| crystal | space group | system | measured | theory | remark | calculated direct band gap [eV] |
|---|---|---|---|---|---|---|
| Ba2CuO2I | R-3m | - | - | DFT (LDA) | - | 2.109 |
| BaLiAs | P6̄m2 | at 1 GPa | - | GW (G0W0 from PBE) | - | 1.116 |
| ordered Ge₀.₇₅Si₀.₂₅ | P4̄m2 | -1.5% equibiaxial strain in (001) | - | GFN1-xTB (tight binding) | doubtful: the gap is so narrow that the bands may be crossed or inverted | 0.348 |
| Li₂CN₂ | I4/mmm | - | - | GW (G0W0 from PBE) | doubtful: the step to a band edge, which was taken from another method's bands, may not hold here | 5.909 |
| bromellite (BeO) | - | -0.5% equibiaxial strain in (0001) | unstrained BeO (P63mc): band gap 10.6 eV | HSE06@PBE | - | 9.630 |
| ZnBeS₂ | P4̄m2 | uniaxially strained by -3.6% along [100] | - | HSEsol | - | 3.890 |
| ilmenite-type TiCdO₃ | - | - | TiCdO3 (R-3): band gap 4.0 eV (film, 151.04 nm, UV-Vis transmission) | DFT (LDA) | - | 3.149 |
| rhombohedral YOF | R-3m | at 5 GPa | YOF (R-3m) at ambient pressure: band gap 7.2 eV (powder) | DFT-HSE06 | - | 6.805 |
| fluorite CeO₂ | - | +2.25% equibiaxial strain in (001) | unstrained CeO2 (fluorite, Fm-3m): smallest direct gap 3.37 eV (powder, diffuse reflectance) | DFT-HSE06 | - | 3.427 |
| marcasite-type FeSe2 | Pnnm | -1.2% biaxial strain in the (100) plane | - | DFT-HSE06 | - | 2.045 |
| HgBaO₂ | R3̄m | -0.5% equibiaxial strain in (0001) | - | PW91 | - | 2.820 |
| tetragonal ZrO₂ | - | uniaxially strained by +3% along [110] | ZrO2 (tetragonal, P42/nmc): smallest direct gap 5.87 eV (film, nanostructure, 5 nm layers in Al2O3 nanolaminate, Al2O3 absorption subtracted, optical transmission and reflection) | GW (G0W0 from LDA) | - | 5.568 |
| zinc blende GaAs | - | at 6 GPa | GaAs (cubic, F-43m) at ambient pressure: band gap 1.42 eV (direct) | GW (G0W0 from PBE) | - | 1.647 |
| zinc blende ZnS | - | -2.4% uniaxial deformation along [111], cell otherwise fixed | unstrained ZnS (sphalerite, F-43m): band gap 3.6 eV (at Γ) | PBE+D3(BJ) | - | 2.363 |
| NiSi₃P₄ | I4̄2m | - | - | GW (G0W0 from PBE) | - | 0.793 |
| ZnKSb | P6̄m2 | +3% equibiaxial strain in (0001) | - | PBE0 | - | 1.792 |
| F2Pb | Fm-3m | - | band gap 5.0 eV (CaF2 type, approximate) | DFT-HSE06 | - | 5.898 |
| rhombohedral AlLaO₃ | - | - | band gap 5.6 eV (perovskite) | SCAN | - | 4.528 |
| CdZnS2 | P-4m2 | - | - | DFT (LDA) | - | 1.241 |
| zinc blende BP | - | - | BP (F-43m): smallest direct gap 4.25 eV (film, photo- and electroreflectance) | DFT-HSE06 | - | 4.370 |
| alpha-quartz SiO₂ | P3₁21 | -1% equibiaxial strain in (0001) | unstrained SiO2 (P42/mnm): optical gap 8.75 eV (single crystal, 290 K, optical absorption threshold) | DFT (LDA) | - | 6.031 |
| CuScS₂ | P3m1 | uniaxially strained by +0.8% along [0001] | unstrained CuScS2 (P3m1): smallest direct gap 2.3 eV (optical absorption) | B3LYP | - | 2.835 |
| Ti2Pt2GeSi | P-4m2 | +2.25% shear strain between [001] and [110] | - | r2SCAN0 | - | 2.482 |
| omeiite (OsAs₂) | Pnnm | - | - | B3PW91 | - | 2.052 |